Calculated properties

[GGA-PBE] HfTa₂Mo₂C₅ in C2/m, (110) slab, d_slab = 8.9 Å: surface formation energy = 2.88 J m⁻²
[GGA-PBEsol] TlGaPAs in R3m, (11-20) surface, 4.1 Å film: E_vac − E_CBM = 4.02 eV
[PBEsol+U] NaCoF₄ in Cmmm, (010) slab, d_slab = 14.2 Å: largest atomic spin magnetic moment = 3.250 μ_B
[rVV10] Nb2CAs MAX phase in P63/mmc, neutral Nb vacancy, 32-atom cell, from the pure elements (remark: doubtful: it includes the strain energy of another functional's geometry): E_f = 2.60 eV
[GGA-PBEsol] marcasite FeTe₂ in Pnnm, (001) slab, d_slab = 5.8 Å (remark: doubtful): calculated energy band gap = 0.00 eV; vs expt.: bulk FeTe2 (marcasite, Pnnm): band gap = 0.92 eV (polycrystal, thermal gap, from data above 600 K)
[GGA-PBE] In3P2As in I-4m2, (100) surface, 8.5 Å film: calculated E_g^dir = 1.011 eV
[GGA-PBE] hcp Ni in P63/mmc, (0001) surface, 16.3 Å film: calculated energy band gap = 0.00 eV; vs expt.: bulk Ni (Fm-3m): band gap = 0 eV (a metal, no gap)
[GGA-PBEsol] MgAl₂ in I4/mmm, neutral aluminum vacancy, calculated in a cell of 27 atoms: mean density of states in a window of roughly ±0.4 eV centred on E_F = 0.423 states/eV per atom
[MACE-MPA-0+D3(BJ) (machine-learned potential)] 2H-WSSe in P6₃mc: average volume per atom = 19.5 Å³ per atom
[optB88-vdW] Nb2Mo2Ge3Si5 in Amm2, neutral Ge vacancy (site 3 of 3), 36-atom cell: mean density of states in a window of roughly ±0.4 eV centred on E_F = 0.396 states/eV per atom
[GGA-PBE] WC-type TaN, (112̄0) slab, d_slab = 5.8 Å: surface formation energy = 3.11 J m⁻²
[r²SCAN] TaWMoN₃ in R3, neutral tantalum-on-molybdenum antisite defect, calculated in a cell of 24 atoms: average outward relaxation of the first-neighbor shell around the defect = -0.022 Å, maximum atomic displacement in the host lattice = 0.029 Å
[PET-MAD-S 1.6+D3(BJ) (machine-learned potential)] InP: B_0 = 67 GPa; vs expt.: bulk modulus = 71.1 GPa
[SCAN] Pt₄BiSb₇ in R3: mean density of states in a window of roughly ±0.4 eV centred on E_F = 0.165 states/eV per atom
[HSE06@PBE] In₃Se₂S in Cm, freestanding sheet, N = 2 layers: calculated energy band gap = 1.76 eV
[GGA-PBEsol] fcc Hf, (110) slab, d_slab = 14.0 Å: mean distance to the closest neighbouring atom = 3.036 Å, separation of the film's two opposite outermost atomic planes = 12.21 Å, closest atom–atom distance = 2.980 Å
[r2SCAN+D3(BJ)] ZrTiO₄ in C2/m, (110) slab, d_slab = 3.7 Å (remark: doubtful: it includes the strain energy of another functional's geometry): surface formation energy = 0.88 J m⁻²
[GGA-PBEsol] Cs₄SnPb₃F₁₂ in Im3̄m: CBM effective mass = 0.39 mₑ
[GGA-PBEsol] Mg2CdO3 in C2/m, P substituting for O (next to 2 Cd and 4 Mg), 8.33% P (remark: doubtful): total magnetic moment per cell = 0.499 μ_B, largest atomic spin magnetic moment = 0.121 μ_B
[GGA-PBEsol] WMo in Cmme, (010) surface, 8.9 Å film: surface formation energy = 3.33 J m⁻²
[GGA-PBE] LaPt₅ in P6/mmm, substitutional copper on the platinum site (6-fold site), 3.33% Cu doping: lattice parameter a = 5.448 Å, lattice parameter c = 4.414 Å, ⟨d⟩ from the doped site to its 6 NNs = 2.677 Å, volumetric strain based on volume per atom = -0.438 %
[PBE+D3(BJ)] TiS2 in P63/mmc, sheet, 3 layers: ionisation energy = 6.27 eV
[r2SCAN+D3(BJ)] Hg3BiSbS2Cl8 in Cm (remark: doubtful): CBM effective mass = 1.51 mₑ
[GGA-PBEsol] Ru₇Ir₃ in P3m1, substitutional manganese on the ruthenium site (site 6 of 7), 14.3% Mn doping: lattice parameter a = 2.687 Å, lattice parameter c = 21.25 Å, ⟨d⟩ from the doped site to its 12 NNs = 2.599 Å, volumetric strain based on volume per atom = -1.893 %